Formula & Symmetry & Case & expt. & Theory & Remark & Volume [Å³/atom] \\
\hline
Y$_{2}$SbTe & #74 & - & - & DFT-PBEsol & - & 28.4 \\
NbTiSi$_{4}$ & #12 & biaxially strained by +3% in the (001) plane & - & DFT-PBEsol & - & 14.9 \\
In$_{5}$Zn$_{2}$Hf$_{4}$ & #10 & - & - & SevenNet-l3i5 (machine-learned potential) & - & 20.9 \\
Al$_{2}$Ga$_{3}$P$_{4}$As & #160 & biaxially strained by +1.5% in the (0001) plane & - & PET-OMat-S+D3(BJ) (machine-learned potential) & - & 21.2 \\
BiLa$_{2}$ & #139 & - & - & DFT-r2SCAN & - & 34.3 \\
Cd3AsCl3 & Pm & - & Cd3AsCl3 (Pnma): volume 26.93 Å³/atom (diffraction) & DFT-HSE06 & - & 33.0 \\
PdWTa$_{6}$ & #139 & - & - & HISS & - & 17.3 \\
PbCo$_{2}$Mn & #225 & - & - & MACE-MPA-0 (machine-learned potential) & - & 14.5 \\
Al$_{5}$NAs$_{2}$Sb$_{2}$ & #8 & at 2 GPa & - & MS-B86bl & - & 22.7 \\
SnNi$_{2}$Sb & #187 & - & - & DFT-PBEsol & - & 16.7 \\
TlLi$_{3}$ & #225 & - & volume 18.55 Å³/atom (diffraction) & WC & - & 18.2 \\
CdAg$_{4}$La$_{5}$ & #123 & biaxially strained by -1% in the (001) plane & - & MACE-MPA-0 (machine-learned potential) & - & 28.4 \\
Al$_{3}$Mn$_{4}$ & #139 & - & - & DFT-r2SCAN & - & 11.7 \\
Sn$_{3}$In$_{3}$Ir$_{4}$ & #10 & - & - & DFT-HSE06 & - & 19.3 \\
Cr$_{5}$Ta$_{3}$ & #65 & - & - & DFT-PBEsol & - & 13.6 \\
TaNaO$_{2}$ & #194 & - & - & AM05 & - & 10.8 \\
C9H8BrNS & P-1 & - & - & HSE06+D3 & doubtful: the cell's symmetry or starting geometry may have kept it from a lower structure & 11.8 \\
orthorhombic Ag1 Al5 Mo1 Nb1 & Pmm2 & - & - & r2SCAN+SOC & - & 15.6 \\
Pd2AgSb & P4/mmm & - & - & DFT-HSE06 & - & 17.2 \\
SnBa$_{2}$GeO$_{6}$ & #123 & biaxially strained by +1.2% in the (001) plane & - & rSCAN & - & 13.3 \\
In$_{8}$Cu$_{2}$AuCo & #139 & - & - & DFT-r2SCAN & - & 21.1 \\
Co$_{4}$Ir$_{3}$ & #160 & [1$\bar{1}$00] axis strained uniaxially by -2% & - & PET-OMat-S (machine-learned potential) & - & 12.6 \\
NpAsTe & #129 & [001] axis strained uniaxially by +1% & - & CHGNet 0.3.0 (machine-learned potential) & - & 24.8 \\
TiAl3-type Pd3In & I4/mmm & - & - & DFT-PBEsol & - & 15.7 \\